DFT results

[r²SCAN] As4Sc8Se3 (#12): density = 4.65 g/cm³, energy above competing phases = 52 meV/atom, cohesive energy = 5.00 eV/atom, states at Fermi level = 0.48 per eV per atom
[HSE] K2AuBi (Cmcm): calculated band gap = 1.45 eV
[r²SCAN] Bi2FeO6 (#5): volume = 13.0 Å³ per atom
[r²SCAN] cubic perovskite MnO3Sr: calculated band gap = 0.96 eV; vs expt.: MnO3Sr (4H hexagonal perovskite, P63/mmc): band gap = 2.5 eV (film, UV-Vis transmission)
[r²SCAN] In5Ni3Tm2 (#36), (041)-oriented surface, spin-unpolarized: surface energy = 1.20 J/m²
[r²SCAN] AlCrO6Sb (#113): bulk modulus = 233 GPa
[HSE] Ca4MnO5 (#87): calculated least direct gap = 4.39 eV, density = 3.72 g/cm³, energy above competing phases = 24 meV/atom
[the RPA on the volume (on r2SCAN's orbitals)] AgIn3Sb2Te2 (#115): volume by the RPA = 33.78 Å³ per atom